{"formula": "N5Sc4Y", "sg": "R-3m", "xc": "DFT-PBEsol", "volume per atom [Å³/atom]": 11.8}
{"formula": "ordered Sn0.25Ge0.75Se", "sg": "Pm", "xc": "SevenNet-l3i5 (machine-learned potential)", "bulk modulus K [GPa]": 32}
{"formula": "Cd2STe", "sg": "Cm", "case": "+3% biaxial strain in the (010) plane", "xc": "DFT-r2SCAN", "average in-plane normal stress (+ tensile, − compressive) [GPa]": 2.282}
{"formula": "hexagonal gallium phosphide", "case": "-1.2% strain applied along the [11-20] axis", "xc": "GFN1-xTB (tight binding)", "volume per atom [Å³/atom]": 22.4, "experimental value": "unstrained GaP (F-43m): volume = 20.24 Å³/atom (diffraction)"}
{"formula": "AlCu", "sg": "R-3m", "xc": "SevenNet-0 (machine-learned potential)", "remark": "without LO-TO splitting", "highest phonon wavenumber at q = 0 (without LO–TO splitting) [cm^-1]": 317}
{"formula": "ordered Pb2AlTa0.5Nb0.5O6", "sg": "I4/mmm", "xc": "DFT-PBE", "bulk modulus K [GPa]": 172}
{"formula": "Ba4O15PbZr5", "sg": "P4/mmm", "xc": "MACE-MPA-0 (machine-learned potential)", "lowest optical phonon frequency at Γ (imaginary shown as negative) [cm^-1]": -93.33}
{"formula": "Mg2PbPBr3", "sg": "P4/mmm", "xc": "DFT-PBE", "computed energy gap [eV]": 0.00}
{"formula": "ordered Mg0.5Cd0.5Cl2", "case": "nanosheet", "xc": "r²SCAN+D3(BJ)", "electron affinity χ [eV]": 3.21}
{"formula": "Bi3BrSe4", "sg": "C2/m", "xc": "DFT-PBEsol", "directionally averaged hole effective mass (harmonic mean) [m0]": 2.175}
{"formula": "Ba2S6SbTi", "sg": "P-3m1", "xc": "PET-OMAD-S (machine-learned potential)", "remark": "without LO-TO splitting", "highest phonon wavenumber at q = 0 (without LO–TO splitting) [cm^-1]": 339}
{"formula": "layered hexagonal aluminum nitride", "sg": "P63/mmc", "xc": "rSCAN", "volume per atom [Å³/atom]": 9.7, "experimental value": "AlN (P63mc): volume = 10.43 Å³/atom (diffraction)"}
{"formula": "ordered Ge0.75Si1.25C", "sg": "Pm", "case": "under biaxial strain of +0.8% in the (100) plane", "xc": "DFT-r2SCAN", "computed energy gap [eV]": 0.00}
{"formula": "8H-silicon carbide", "case": "initial symmetry P63mc", "xc": "DFT-PBEsol", "Voigt–Reuss–Hill shear modulus [GPa]": 186.7, "VRH-averaged elastic modulus E [GPa]": 437.2, "elastic tensor component C11 [GPa]": 492.8, "elastic tensor component C12 [GPa]": 115.0, "elastic tensor component C13 [GPa]": 57.84, "experimental value": "SiC (α, P63mc): shear modulus = 177 GPa (ceramic, sintered), Young's modulus = 490 GPa (single crystal, whisker, tensile modulus along whisker axis)"}
{"formula": "Bi2FeAlO6", "sg": "R3", "case": "+3% biaxial strain in the (0001) plane, other dimensions held", "xc": "DFT-r2SCAN", "remark": "not the ground state", "maximum spin magnetic moment on a single atom [Bohr magnetons]": 4.096, "average in-plane normal stress (+ tensile, − compressive) [GPa]": 9.663}
{"formula": "Ba3MgNb2O9", "sg": "P-3m1", "xc": "PET-OMat-S (machine-learned potential)", "volume per atom [Å³/atom]": 14.3, "experimental value": "volume = 13.64 Å³/atom (diffraction)"}